DFT results

monoclinic Co₃PdGeSi₃ (space group Pm) by PBE (remark: doubtful: it includes the strain energy of another functional's geometry) => enthalpy of formation -0.44 eV/atom
BiSi2TaO8 (space group I-4m2) by PBE => enthalpy of formation -2.36 eV/atom
hexagonal VTi₇ (space group P6̄m2) by PET-OMat-S (machine-learned potential) => enthalpy of formation 0.05 eV/atom
hexagonal Zr₂SrBaS₆ (space group P6̄m2) by PBEsol => enthalpy of formation -1.75 eV/atom
B2 PdHf by PBEsol => enthalpy of formation -0.63 eV/atom; vs experiment: PdHf (Cmcm): formation enthalpy = -134.8 kJ/mol, or -0.6986 eV/atom (high-temperature mixing calorimetry at 1400 K)
tetragonal PtFe₂Ir (space group P4/mmm) by PBEsol => enthalpy of formation -0.12 eV/atom
cubic ReWO₆ (space group Fm3̄m) by PBEsol => enthalpy of formation -1.93 eV/atom
BaAg2Pb (space group R-3m) by PBEsol => enthalpy of formation -0.21 eV/atom
trigonal NbSi₇C₈ (space group P3m1) by PBE (remark: doubtful: it includes the strain energy of another functional's geometry) => enthalpy of formation -0.16 eV/atom
orthorhombic MoWN₂ (space group Pmm2) by LDA (remark: doubtful: it includes the strain energy of another functional's geometry) => enthalpy of formation -0.62 eV/atom
rhombohedral Pd₃Li₂SO₈ (space group R3̄m) by SevenNet-l3i5 (machine-learned potential) => enthalpy of formation -0.78 eV/atom
trigonal MgCu₂SiSe₄ (space group P3̄m1) by PBE => enthalpy of formation -0.22 eV/atom
monoclinic Ge₃Si₂C₇ (space group Cm) by PET-MAD-S 1.6 (machine-learned potential) => enthalpy of formation 0.77 eV/atom
Sc4Al3N7 (space group R-3m), R-3m order with 43% unlike pairs by SCAN (remark: doubtful: it includes the strain energy of another functional's geometry) => enthalpy of formation -1.84 eV/atom
SbScAl2O6 (space group R3) by SevenNet-0 (machine-learned potential) => enthalpy of formation -2.63 eV/atom
Zn8S7Se (space group P3m1) by PBEsol => enthalpy of formation -0.79 eV/atom
triclinic V₂CdP₄O₁₄ (space group P1̄) by PBE+U => enthalpy of formation -2.61 eV/atom
monoclinic MoTiH (space group Cm) by LDA => enthalpy of formation -0.30 eV/atom
trigonal Mo₈Se₃Te (space group P3m1) by PET-OMAD-S (machine-learned potential) (remark: doubtful: it includes the strain energy of another functional's geometry) => enthalpy of formation 0.23 eV/atom
orthorhombic Cr₂Pb₃O₇ (space group Cmc2₁) by PBE+U => enthalpy of formation -1.76 eV/atom
Re3V3Pt2 (space group P-6m2) by LDA => enthalpy of formation -0.24 eV/atom
trigonal NbHfTa₄C₂N₄ (space group P3m1) by BLYP (remark: doubtful: it includes the strain energy of another functional's geometry) => enthalpy of formation -0.98 eV/atom
ScNbO4 (space group Cmmm) by PBE => enthalpy of formation -3.05 eV/atom
tetragonal CuCl₂ (space group P4/mmm) by r²SCAN+D4 (remark: doubtful: it includes the strain energy of another functional's geometry) => enthalpy of formation -0.45 eV/atom; vs experiment: CuCl2 (C2/m): formation enthalpy = -220.1 kJ/mol (298 K)